DFT results

| Compound | Symmetry | System | Method | Result | measured |
|---|---|---|---|---|---|
| ZnBe3Se4 | I-42m | carriers: holes | a thermal average over PBEsol's bands (fitted to HSE06's, with spin-orbit coupling) | HSE06 hole conductivity mass m*$_{cond}$ 0.635 m_0 | - |
| ScSbO$_{4}$ | Cmmm, no. 65 | temperature: 300 | DFT (PBEsol) | phonon thermal conductivity κ$_{ph}$ in the best heat-conducting direction at 300 K (Boltzmann transport, PBEsol functional) 43.82 W/m·K; average lattice thermal conductivity of the isotopically pure crystal at 300 K (BTE, PBEsol) 29.04 W/m·K; proportion of heat-carrying phonon scattering caused by 4-phonon interactions at 300 K (Peierls-Boltzmann equation, DFT-PBEsol) 3.9 %; mean free path at which the normalised cumulative κ$_{ph}$ reaches 0.5 at 300 K in PBEsol BTE calculations 52.3 nm; a-axis lattice thermal conductivity at 300 K (BTE, PBEsol) 25.53 W/m·K; κ$_{L}$ along b at 300 K (BTE, PBEsol) 17.33 W/m·K | - |
| 2H-CuAlO$_{2}$ | - | temperature: 300 | r2SCAN meta-GGA | r2SCAN-BTE phonon thermal conductivity at 300 K, maximised over all directions 79.32 W/m·K; lattice contribution to the thermal conductivity at 300 K (directional average, single isotope per element, r2SCAN + BTE) 64.68 W/m·K; four-phonon contribution to the total scattering rate of heat-carrying phonons at 300 K (BTE, r2SCAN) 7.3 %; phonon MFP at 50% of cumulative κ$_{L}$ at 300 K from the Boltzmann transport equation with r2SCAN 75.5 nm; r2SCAN phonon thermal conductivity in the a direction at 300 K from Boltzmann transport theory 55.82 W/m·K; κ$_{L}$ along b at 300 K (r2SCAN, phonon BTE) 55.82 W/m·K | CuAlO2 (delafossite, R-3m): thermal conductivity 3.5 W/(m K) (298 K) |
| Ca$_{2}$Y$_{2}$TeSe$_{3}$ | I4/mmm, no. 139 | - | r2SCAN meta-GGA | net magnetic moment μ 0.0 μB per atom | - |
| KNaPtTe(011) surface | Pmmn, no. 59 | - | r2SCAN meta-GGA | surface energy γ 0.4 J m-2 | - |
| AgBiTe$_{2}$ | R3m, no. 160 | - | r2SCAN meta-GGA | atomic volume 33 Å3/atom | AgBiTe2 (P-3m1): volume 29.89 Å³/atom (diffraction) |
| Co$_{2}$AlGe$_{2}$ | P$\bar{4}$c2, no. 116 | - | r²SCAN+rVV10 | atomic volume 13 Å3/atom | - |
| CdInGaSnP$_{4}$ | P222, no. 16 | - | r²SCAN+rVV10 | shear modulus of elasticity 37 GPa; elastic modulus (E) 94 GPa | - |